Calculated properties

ordered PbBe2S1.5Se1.5 (No. 156); vdW-DF3-opt2; volume per atom: 21.0 A^3/atom
In3Ga2P2Sb3 (C2); MACE-MPA-0 (machine-learned potential); formation energy: -0.19 eV atom⁻¹
La2Br4ICl (Amm2), +1.2% shear strain between [010] and [100]; DFT (r2SCAN); lowest zone-center optical phonon frequency (negative if imaginary): 49.27 1/cm; ⟨ε∞⟩: 3.942; directionally averaged long-wavelength refractive index: 1.986
silver aluminum disulfide (AgAlS2) (No. 115), at 0.5 GPa; DFT (r2SCAN); calculated smallest valence-to-conduction band gap at the same k-point: 2.112 eV [measured: AgAlS2 (I-42d): band gap = 3.19 eV (the energy of the direct band-edge exciton, at 300 K, by thermoreflectance spectroscopy, on a single crystal)]
BaSiO3 (P212121); DFT-PBEsol; volume per atom: 15.8 A^3/atom
AgCuGa2Te3S (Cm), -1.5% biaxial strain in the (001) plane; PET-MAD-S 1.6+D3(BJ) (machine-learned potential); lowest zone-center optical phonon frequency (negative if imaginary): 44.66 1/cm
BaSbO2Cl (Cmcm); DFT-PBEsol; maximum phonon frequency at Γ (simulation cell): 576.7 1/cm
Ba2NaIn (No. 225); DFT-PBEsol; volume per atom: 39.4 A^3/atom